Crystal  Space group  observed  Functional  Cell volume per atom [Å^3/atom]
TaNiGa  Pnma  -  DFT (r2SCAN)  14.0
Nb₂MoSe  P4/nmm  -  DFT-PBEsol  17.8
InF3  Cmcm  InF3 (R-3c): volume = 15.19 Å³/atom (diffraction)  DFT (r2SCAN)  17.9
CuIn₃S₄  R3m  -  DFT (r2SCAN)  21.7